First-principles data

When cubic ZrO$_2$ (space group Fm$\bar{3}$m, no. 225) is calculated with PBE, the theoretical energy band gap is 3.32 eV. Experimentally, it has a band gap of 5.8 eV (cubic fluorite, indirect).
When AlBN$_2$ (space group Amm2, no. 38) (at 4 GPa) is calculated with rev-vdW-DF2, the theoretical energy band gap is 2.13 eV.
We ran r2SCAN on MnFe$_3$ (space group P4/mmm, no. 123) and found that its theoretical energy band gap is 0.00 eV.
When Ti$_8$Al$_4$CN$_3$ (space group P$\bar{3}$m1, no. 164) (+1% biaxial strain in the (0001) plane) is calculated with PBEsol, the theoretical energy band gap is 0.00 eV.
When K$_2$TaNbO$_6$ (space group Fm$\bar{3}$m, no. 225) is calculated with PBEsol, the theoretical energy band gap is 1.77 eV. As measured, KTa0.5Nb0.5O3 (alloy) has a band gap of 3.6 eV.
We ran PBEsol0 on NaYAsBr (space group R3m, no. 160) (at 6 GPa) and found that its theoretical energy band gap is 2.90 eV.
We ran r2SCAN+rVV10 on PtPdSi$_2$ (space group P2$_1$/m, no. 11) (-1% biaxial strain in the (001) plane) and found that its theoretical energy band gap is 0.00 eV.
We ran HSE06@PBE on α-AlF3 (space group R-3c) and found that its theoretical energy band gap is 9.89 eV. Experimentally, AlF3 (R-3c) has a band gap of 11.0 eV (approximate value).
When La$_2$ScInO$_6$ (space group Fm$\bar{3}$m, no. 225) is calculated with B3LYP, the theoretical energy band gap is 4.32 eV.
When PbZnSTe (space group R3m, no. 160) is calculated with HSE03, the theoretical energy band gap is 1.19 eV.
We ran PBE on InS (space group P63mc) and found that its theoretical energy band gap is 0.00 eV. Measurements on InS (β, orthorhombic, Pnnm) find a band gap of 2.07 eV (indirect).
When CdZnSe$_2$ (space group P$\bar{4}$m2, no. 115) is calculated with LDA, the theoretical energy band gap is 0.67 eV. Experimentally, CdZnSe2 (alloy, F-43m) has a band gap of 2.1 eV (experimental value quoted from Adachi's 2009 compilation).
We ran LDA (VWN)+SOC on NiAs-type IrSn (space group P63/mmc) and found that its theoretical energy band gap is 0.00 eV.
When SnGeSi2O8 (space group Pm) (+0.75% biaxial strain in the (001) plane) is calculated with PBE, the theoretical energy band gap is 2.28 eV.
We ran PBE0 on Pb$_3$ZrTi$_2$O$_9$ (space group P4/mmm, no. 123) and found that its theoretical energy band gap is 3.63 eV.
We ran PBE0@PBE on zinc blende GaAs (+2.25% shear strain between [110] and [001]) and found that its theoretical energy band gap is 1.68 eV. As measured, unstrained GaAs (zincblende, F-43m) has a band gap of 1.4 eV.
We ran r2SCAN on TaNbW$_2$ (space group F$\bar{4}$3m, no. 216) (at 3 GPa) and found that its theoretical energy band gap is 0.00 eV.
We ran PBE on Ga$_3$Al$_2$N$_5$ (space group I$\bar{4}$m2, no. 119) (+0.5% uniaxial strain along [001]) and found that its theoretical energy band gap is 2.28 eV. In experiments on Al0.4Ga0.6N (alloy, wurtzite, P63mc), the band gap is 4.22 eV (film, 295 K, optical transmission).
We ran HSE06@PBE on MgZnO2 (space group P4/mmm) (+3% uniaxial strain along [110], other dimensions held) and found that its theoretical energy band gap is 3.23 eV. Experiment gives Mg0.5Zn0.5O (alloy) a band gap of 4.5 eV (film).
When Al$_3$B$_3$N$_5$P (space group Amm2, no. 38) is calculated with HSE06, the theoretical energy band gap is 0.00 eV.
We ran PBE on a sheet of CaSnO2 and found that its theoretical energy band gap is 1.86 eV.
When InSbS$_3$ (space group Cm, no. 8) (at 0.5 GPa) is calculated with HSE06, the theoretical energy band gap is 2.06 eV.
When Ba2RuNbO6 (space group P4/mmm) (+1% uniaxial strain along [110]) is calculated with HSE03, the theoretical energy band gap is 0.00 eV.
When Ge$_3$N$_4$ (space group P31c, no. 159) (+3% biaxial strain in the (11-20) plane) is calculated with PBE+D3(BJ), the theoretical energy band gap is 1.94 eV.
We ran PBE0 on Cu2O (space group Pn-3m) (+1.2% biaxial strain in the (110) plane) and found that its theoretical energy band gap is 2.81 eV. When unstrained Cu2O (cuprite, Pn-3m) is measured, the band gap is 2.17 eV (single crystal, 1.2 K, optical absorption).
When a sheet of GeSb2STe3 (-0.8% uniaxial strain along a shortest lattice vector) is calculated with HSE06, the theoretical energy band gap is 0.47 eV.
When norsethite BaMgC$_2$O$_6$ (space group R$\bar{3}$m, no. 166) is calculated with HSE06@PBE, the theoretical energy band gap is 6.17 eV.
When CaMg2Sb2 (space group P-3m1) (+2.4% uniaxial strain along [1-100], other dimensions held) is calculated with PBE+D3, the theoretical energy band gap is 0.75 eV.
We ran PBEsol on rock salt LiCl (+2.4% biaxial strain in the (110) plane, other dimensions held) and found that its theoretical energy band gap is 6.03 eV. Measurements on unstrained LiCl (rock salt, Fm-3m) find a band gap of 9.4 eV (mostly low-temperature values).
We ran AM05 on Ti3W2Cu5 (space group P3m1) (at 10 GPa) and found that its theoretical energy band gap is 0.00 eV.
When mitrofanovite Pt$_3$Te$_4$ (+3% biaxial strain in the (0001) plane) is calculated with LDA, the theoretical energy band gap is 0.00 eV. Experiment gives unstrained Pt3Te4 (trigonal layered mitrofanovite, R-3m) a band gap of 0 eV (metallic, no gap).
When GaZr (space group P-6m2) is calculated with PBEsol, the theoretical energy band gap is 0.00 eV.